Simulation summary

Task: estimate the PET-OMAD-S (machine-learned potential) result for wurtzite GaAs (P63mc) (+1.5% biaxial strain in the (0001) plane, other dimensions held) (remark: without LO-TO splitting).
Answer: highest Γ-point phonon frequency 244 cm^-1
Experimentally, GaAs (P63mc) has a highest zone-centre phonon of 267 cm⁻¹ (nanostructure, Raman scattering at room temperature).

Q: What does PBE give for monoclinic Ir3Al4 (No. 12) (remark: doubtful: the cell's symmetry or starting geometry may have kept it from a lower structure)?
A: The first-shell ⟨d⟩ at the Ir site is 2.621 Å.

Task: estimate the r2SCAN result for BaSnHf2O6 (P4/mmm).
Answer: formation energy per atom -3.19 eV atom⁻¹

Q: What does MACE-MPA-0 (machine-learned potential) give for NiCuAl2 (P4/mmm)?
A: The compression modulus is 147 GPa.

Q: What does PBE+U give for rhombohedral Gd2Rh15Ga2C3 (No. 166)?
A: The maximum spin magnetic moment on a single atom is 6.880 μB.

Task: estimate the HSE03 result for wurtzite zinc(II) oxide.
Answer: calculated min. direct gap 2.251 eV
In the lab, it shows a band gap of 3.2 eV (wurtzite).

Q: What does PBEsol give for MgCdW2O8 (P2) (+2.4% uniaxial strain along [001])?
A: The average electron effective mass is 2.63 m₀.

Task: estimate the PBEsol result for trigonal InBP2 (No. 156) (+3% strain applied along the [0001] axis).
Answer: cell volume per atom 17.9 Å³/atom

Task: estimate the PBE result for orthorhombic Sr2Zr2TeSe5 (No. 38).
Answer: crystal density 4.841 g/cm³, average nearest-neighbour interatomic distance 2.811 Å, lattice parameter along the a axis 6.428 Å, b 7.073 Å, unit-cell edge length c 13.28 Å and ⟨dNN⟩ (Te site, 2-fold coordination) 2.953 Å

Q: What does GFN1-xTB (tight binding) give for MoSeS (P-6m2) (remark: doubtful: it relaxed to a cell whose proportions differ from the given one's by over 8%)?
A: The cell volume per atom is 19.1 Å³/atom.

Q: What does PBE give for TaReTe4 (P-6m2) (remark: doubtful: it includes the strain energy of another functional's geometry)?
A: The formation energy per atom is -0.01 eV atom⁻¹.

Task: estimate the PBEsol result for Hf2TiNiSi8 (Pm) (+4.5% biaxial strain in the (001) plane).
Answer: DOS within ~0.4 eV of EF 0.338 states/eV per atom, E_strain 29.28 meV/atom and mean in-plane stress σ∥ (positive = tensile) 6.681 GPa